MACE-MPA-0 (machine-learned potential) gives Sr$_{2}$Pd$_{2}$Zn in C2/c a G$_{H}$ of 21.04 GPa, a Young's modulus (Voigt–Reuss–Hill average) of 54.29 GPa, a Hill-averaged Poisson ratio of 0.290, a longitudinal wave speed c$_{L}$ in a polycrystal of 3.416 km/s, a transverse sound velocity v$_{t}$ of the polycrystalline aggregate of 1.858 km/s and a Debye temperature from elastic constants of 211.9 K.
PBE gives cubic K$_{2}$ReCl$_{6}$ (remark: not the ground state) a volumetric mass density of 3.106 g/cm³, a mean NN distance of 2.638 Å, a lattice parameter a of 10.07 Å and a Cl-site bond distance averaged over the first neighbor shell of 2.374 Å. In the lab, it shows a density of 3.32 g/cm³ (J1_1 type, X-ray density) and a = 9.763 Å (120 K, neutron powder diffraction).
PBE gives ScCuS$_{2}$ in P3m1 (at p = 6 GPa) (remark: without LO-TO splitting) a highest Γ-point phonon frequency of 390 cm-1.
PW91 predicts that Na$_{2}$ScTe$_{2}$F in Cmmm has a theoretical band gap E$_{g}$ of 0.27 eV.
LDA gives Bi$_{2}$Sc$_{2}$Se$_{3}$Te$_{3}$ in Cm (remark: doubtful: it includes the strain energy of another functional's geometry) an enthalpy of formation of -0.77 eV per atom.
AM05 predicts that an atomically thin sheet of TiTe$_{2}$ has a theoretical band gap E$_{g}$ of 0.00 eV.
PET-MAD-S 1.6 (machine-learned potential) gives ZrTaN$_{2}$ in P$\bar{6}$m2 (uniaxially strained by -0.75% along [11$\bar{2}$0]) (remark: without LO-TO splitting) a highest Γ-point phonon frequency of 699 cm-1.
LDA predicts that InGaO$_{3}$ in R3c (lattice parameters set to BiGaO$_{3}$ values) has a mean NN distance of 2.019 Å and an average distance from the In site to its 6 nearest neighbors of 2.220 Å.
r2SCAN predicts that BaPtSi$_{3}$ in I4mm (uniaxially strained by -1.5% along [001]) has an average DOS within approximately ±0.2 eV of the Fermi level of 0.336 states/eV per atom, an E$_{strain}$ of 2.054 meV atom⁻¹ and a longitudinal stress in uniaxial tension (+) or compression (−) of -2.014 GPa.
PBEsol predicts that spinel MnRh$_{2}$O$_{4}$ (biaxial ε$_{∥}$ = +1.2%, (001) plane) has a highest spin moment of any atom of 4.179 μB, an E$_{strain}$ of 1.908 meV atom⁻¹ and an average in-plane stress (tensile positive) of 2.472 GPa.
PBE predicts that Ca$_{3}$Hg$_{2}$ in P4/mbm has an enthalpy of formation of -0.48 eV per atom. Experimentally, it has a formation enthalpy of -239 kJ/mol (298 K, Knudsen effusion mass spectrometry).
PBE predicts that Zr$_{2}$Ti$_{3}$N$_{5}$ in C2/m (biaxial ε$_{∥}$ = -0.75%, (001) plane) has a theoretical band gap E$_{g}$ of 0.00 eV.
r2SCAN gives Ga3Al4P7 in R3m (R3m order with 43% unlike pairs) a theoretical band gap E$_{g}$ of 1.87 eV.
PBE gives LaOI in P4/nmm a theoretical smallest direct gap of 3.366 eV. Experimentally, it has an optical gap of 4.82 eV (powder, diffuse reflectance edge).
PBEsol predicts that SD-Li$_{2}$PNO$_{2}$ (remark: doubtful) has a harmonic mean of the directional hole effective masses of 4.850 m_e.
non-SCC DFTB+LJ (tight binding) gives an atomically thin sheet of MoS$_{2}$ (uniaxial strain of +1.5% in the sheet plane, transverse to the shortest primitive vector, no Poisson relaxation) (remark: without LO-TO splitting) a highest Γ-point phonon frequency of 720 cm-1.
revTPSS gives fcc Ni an average DOS within approximately ±0.2 eV of the Fermi level of 1.455 states/eV per atom, a mean Fermi velocity ⟨v$_{F}$⟩ of 3.115 10⁵ m/s, a degree of spin polarisation around E$_{F}$ of -77.55 % and a highest spin moment of any atom of 0.681 μB. When it is measured, the ordered moment is 0.6 μB (for Ni, reduced to saturation at 0 K).
PBE gives 10H-ZnS (biaxial ε$_{∥}$ = +0.8%, (0001) plane) a harmonic mean of the directional hole effective masses of 0.395 m_e, an E$_{strain}$ of 1.000 meV atom⁻¹ and an average in-plane stress (tensile positive) of 1.144 GPa. In the lab, unstrained ZnS (phase not stated) shows a hole mass of 0.57 m_e (weighted average).
r2SCAN gives Ga$_{4}$As$_{3}$P in P$\bar{4}$3m an enthalpy of formation of -0.46 eV per atom.
PET-OMAD-S+D3(BJ) (machine-learned potential) gives BaCl$_{2}$ in Pnma (biaxial ε$_{∥}$ = -2.4%, (001) plane) an E$_{strain}$ of 5.712 meV atom⁻¹ and an average in-plane stress (tensile positive) of -1.448 GPa.
MACE-MPA-0 (machine-learned potential) predicts that Zr$_{2}$HfC$_{3}$ in P$\bar{3}$m1 has an enthalpy of formation of -0.93 eV per atom.
PET-MAD-S 1.6 (machine-learned potential) predicts that HfZrO$_{4}$ in P$\bar{4}$m2 (+3.6% strain along the [001] axis, no transverse cell relaxation) has an E$_{strain}$ of 12.49 meV atom⁻¹ and a longitudinal stress in uniaxial tension (+) or compression (−) of 9.181 GPa.
PBEsol gives an atomically thin sheet of TiPt$_{2}$S$_{2}$Se$_{4}$ (uniaxial ε = +2% along the shortest lattice translation) (remark: doubtful) an E$_{vac}$ − E$_{CBM}$ of 4.95 eV.
r2SCAN predicts that RbAsF6 in R-3 (remark: doubtful: two programs disagree under PBEsol) has a minimum optical phonon frequency ω$_{min}$ at the Γ point (imaginary modes negative) of 66.45 cm-1.
PET-OMat-S (machine-learned potential) predicts that HfZr$_{2}$TiN$_{4}$ in Pmm2 (uniaxially strained by +1% along [100]) has a cell volume per atom of 11.5 Å³/atom.
PET-OMat-S (machine-learned potential) gives Nb$_{5}$As$_{6}$ in P6$_{3}$/mcm a minimum optical phonon frequency ω$_{min}$ at the Γ point (imaginary modes negative) of -73.05 cm-1.
SevenNet-0 (machine-learned potential) predicts that Ni$_{3}$GeSi$_{2}$ in Pm has a bulk modulus of 177 GPa.
SevenNet-l3i5 (machine-learned potential) gives InGaS$_{3}$ in C2/m (remark: without LO-TO splitting) a highest Γ-point phonon frequency of 351 cm-1.
HSE06@PBE gives Mg$_{2}$Zn$_{2}$S$_{3}$Se in P3m1 a theoretical smallest direct gap of 3.042 eV.
MS2 gives CaB$_{6}$ in Pm$\bar{3}$m a cell volume per atom of 10.1 Å³/atom. Experiment gives it a volume of 10.17 Å³/atom (diffraction).
PBE gives AgFeO$_{2}$ in Cmcm a highest spin moment of any atom of 3.560 μB.
PET-MAD-S 1.6 (machine-learned potential) gives Si$_{2}$GeSn in P$\bar{4}$m2 (remark: without LO-TO splitting) a highest Γ-point phonon frequency of 377 cm-1.